AgInTe2 (I-42d): calculated and measured properties

Highest zone-center phonon (calculated without LO-TO splitting)
- calculated, HSE06: 165.2 cm⁻¹
- calculated, MACE-MPA-0+D3(BJ) (machine-learned potential): 166 cm⁻¹
- calculated, PET-OMAD-S (machine-learned potential): 165.7 cm⁻¹
- calculated, LDA: 171.4 cm⁻¹
- calculated, PET-MAD-S 1.6 (machine-learned potential): 159.4 cm⁻¹
- calculated, PET-OMat-S (machine-learned potential): 152.7 cm⁻¹
- calculated, PBE: 154.4 cm⁻¹
- calculated, MACE-MPA-0 (machine-learned potential): 152.9 cm⁻¹
- calculated, r2SCAN+rVV10: 168 cm⁻¹
- calculated, HISS: 172 cm⁻¹
- calculated, r²SCAN: 163.9 cm⁻¹
- calculated, AM05: 165.2 cm⁻¹
- calculated, PBE+D3: 167.1 cm⁻¹
- calculated, PBEsol: 164.9 cm⁻¹
- measured: 168 cm⁻¹ (far-infrared reflectivity)

Cohesive energy
- calculated, PBE: 2.71 eV/atom
- calculated, r²SCAN: 2.83 eV/atom
- calculated, r2SCAN+rVV10: 3.03 eV/atom
- measured: 2.68 eV per atom (mass spectrometry)

Transverse speed of sound
- calculated, SevenNet-l3i5 (machine-learned potential): 1.451 km/s
- calculated, PET-OMAD-S+D3(BJ) (machine-learned potential): 1.537 km/s
- calculated, LDA: 1.561 km/s
- calculated, PET-OMat-S (machine-learned potential): 1.476 km/s
- calculated, SOGGA: 1.539 km/s
- calculated, r2SCAN+rVV10: 1.52 km/s
- calculated, PBE: 1.54 km/s
- calculated, PET-MAD-S 1.6+D3(BJ) (machine-learned potential): 1.311 km/s
- calculated, r2SCAN+D3(BJ): 1.532 km/s
- calculated, SevenNet-l3i5+D3(BJ) (machine-learned potential): 1.269 km/s
- calculated, PBEsol: 1.551 km/s
- calculated, WC: 1.499 km/s
- calculated, PET-OMAD-S (machine-learned potential): 1.639 km/s
- calculated, r²SCAN: 1.566 km/s
- measured: 1.516 km/s (diamond-like, ceramic, ultrasonic resonance interference)

Lattice constant a
- calculated, PBE: 6.568 Å
- calculated, r²SCAN: 6.519 Å
- calculated, revTPSS: 6.49 Å
- calculated, LDA: 6.354 Å
- calculated, rVV10: 6.591 Å
- calculated, HSE06: 6.533 Å
- calculated, PBEsol: 6.431 Å
- calculated, SCAN: 6.467 Å
- calculated, BEEF-vdW: 6.651 Å
- calculated, r2SCANh: 6.514 Å
- calculated, rev-vdW-DF2: 6.511 Å
- calculated, r2SCAN+D4: 6.494 Å
- calculated, PBE0: 6.526 Å
- calculated, RPBE: 6.678 Å
- measured: 6.443 Å

Melting point
- calculated, r²SCAN: 919.9 K
- measured: 692 °C, or 965 K
- measured: 680 °C, or 953 K (chalcopyrite)
- measured: 960 K (chalcopyrite)
- measured: 677 °C, or 950 K

Mean speed of sound
- calculated, r2SCAN+rVV10: 1.71 km/s
- measured: 1.704 km/s (polycrystal)
- measured: 1.691 km/s (polycrystal, 295 K, Debye average of ultrasonic pulse-echo speeds)